Calculated properties

orthorhombic rubidium sodium sulfide RbNa5S6 (#38), +1.5% biaxial strain in the (010) plane by LDA => unit cell dimension a 5.296 angstrom, cell parameter along the b axis 13.15 angstrom, c-axis lattice parameter 7.932 angstrom, ρ 2.362 g/cm³, average nearest-neighbor distance 2.493 angstrom, shortest S–neighbor distance in the first coordination shell 2.117 angstrom
tetragonal Fe2CoNi intermetallic (#123), -0.5% biaxial strain in the (001) plane by MEAM (force field) => energy relative to the unstrained structure 0.182 meV/atom, ⟨σ∥⟩ (tension positive) -0.496 GPa
Cd3HgS3Se (P3m1) by PET-MAD-S 1.6 (machine-learned potential) => cell volume per atom 26.4 Å³ per atom
orthorhombic Mg3HgSTe3 (#25), -0.5% uniaxial strain along [100] by PBE => electron effective mass m* 0.16 m_0
orthorhombic NdV4FeTl7 intermetallic (#44) by PBE => unit cell dimension a 5.680 angstrom, cell parameter along the b axis 9.774 angstrom, c-axis lattice parameter 10.10 angstrom
paraelectric lithium niobate (#167), +3% biaxial strain in the (0001) plane by PBEsol => relative change in the (0001) interplanar spacing -2.039 %
HfSeTe, ultrathin sheet, +3% biaxial strain in its plane by r²SCAN (remark: doubtful) => E_vac − E_CBM 4.60 eV
WMo3S6Se2 (Pm), +0.5% uniaxial strain along [010] by PBE0@PBE => calculated Eg 2.00 eV
trigonal WMo2 intermetallic (#164), +1% biaxial strain in the (0001) plane, other dimensions held by PET-MAD-S 1.6 (machine-learned potential) => softest optical mode frequency at q = 0 (negative if unstable) 158.5 cm-1
trigonal Cd5HgS3Te3 (#156) by MACE-MPA-0 (machine-learned potential) => cell volume per atom 31.6 Å³ per atom
tetragonal zinc lead oxide ZnPbO2 (#99) by vdW-DF-C09 => cell volume per atom 16.0 Å³ per atom
orthorhombic magnesium zinc oxide MgZnO2 (#25) by rigid-ion Morse (force field) => Voigt–Reuss–Hill shear modulus 33.82 GPa, Young's modulus (Voigt–Reuss–Hill average) 93.66 GPa
orthorhombic NiSi (nickel monosilicide) (#59) by LDA => softest optical mode frequency at q = 0 (negative if unstable) 179.8 cm-1
L12-ordered Fe3Pt, +2% biaxial strain in the (001) plane by EAM (force field) (remark: without LO-TO splitting) => top zone-centre optical mode 279 cm-1
W4N3 (I4/mmm) by PET-OMat-S (machine-learned potential) => softest optical mode frequency at q = 0 (negative if unstable) -231.2 cm-1
Ca3SnI8 (P3m1), +1% biaxial strain in the (0001) plane, other dimensions held by rev-vdW-DF2 => energy relative to the unstrained structure 0.887 meV/atom, ⟨σ∥⟩ (tension positive) 0.368 GPa
rhombohedral Ba3Au2 intermetallic (#148), +2% biaxial strain in the (0001) plane by PBEsol => unit cell dimension a 10.15 angstrom, c-axis lattice parameter 18.51 angstrom, ρ 7.298 g/cm³, average nearest-neighbor distance 3.247 angstrom, shortest Au–neighbor distance in the first coordination shell 3.106 angstrom, maximum first-shell Au–neighbour separation r_max 3.986 angstrom
trigonal GeSi7C8 (#156), -2.25% uniaxial strain along [0001] by GFN1-xTB (tight binding) => calculated Eg 2.40 eV
AlB5As6 (P-6m2) by revPBE+D3(BJ) => cell volume per atom 18.0 Å³ per atom
Na6SbAsO8 (P23) by PBEsol => hole effective mass (harmonic mean over directions) 3.979 m_0
MoSSe, ultrathin sheet by SevenNet-l3i5 (machine-learned potential) => average in-plane Young's modulus Y2D 78.70 N/m
rhombohedral Fe4GeSi3 (#146) by MS2 => calculated Eg 0.60 eV
trigonal HgAs2O6 (#162), +0.75% biaxial strain in the (0001) plane by PBEsol => energy relative to the unstrained structure 1.340 meV/atom, ⟨σ∥⟩ (tension positive) 2.708 GPa
monoclinic Sn4S5Se3 (#6), Pm order with 33% unlike pairs by HSEsol => calculated Eg 1.16 eV [observed: SnS1.25Se0.75 (alloy, P-3m1): optical gap 1.71 eV (300 K, piezoreflectance)]
B27 titanium monosilicide, +3% biaxial strain in the (001) plane by PET-OMat-S (machine-learned potential) => energy relative to the unstrained structure 24.18 meV/atom, ⟨σ∥⟩ (tension positive) 8.195 GPa
hexagonal HfNi6Ge3Si3 (#187) by LDA => density of states within about 0.4 eV of the Fermi energy 0.553 states/eV per atom
monoclinic NiPdGeSi (#6), +2% biaxial strain in the (100) plane, other dimensions held by MACE-MPA-0 (machine-learned potential) => energy relative to the unstrained structure 9.524 meV/atom, ⟨σ∥⟩ (tension positive) 5.027 GPa
hexagonal YNi2Al3 intermetallic (#191) by PET-OMat-S (machine-learned potential) => ΔEf -0.66 eV per atom
orthorhombic silicon diselenide, +1.5% biaxial strain in the (001) plane by LDA (VWN) => calculated Eg 1.64 eV [observed: unstrained SiSe2 (phase not stated): band gap 2.4 eV]
tetragonal Ni3Co4 intermetallic (#139) by vdW-DF-C09 => density of states within about 0.2 eV of the Fermi energy 1.115 states/eV per atom, spin polarization ratio near the Fermi energy -71.45 %, largest local spin magnetic moment μ_spin 1.595 μ_B
monoclinic Ga2AlPAs2 (#8) by PBEsol => electron effective mass m* 0.09 m_0
cubic NbNi4Sn intermetallic (#216), on the lattice of ZrNi4Sn by WC (remark: doubtful: the smearing may have much effect on the result) => density of states within about 0.2 eV of the Fermi energy 1.072 states/eV per atom, largest local spin magnetic moment μ_spin 0.000 μ_B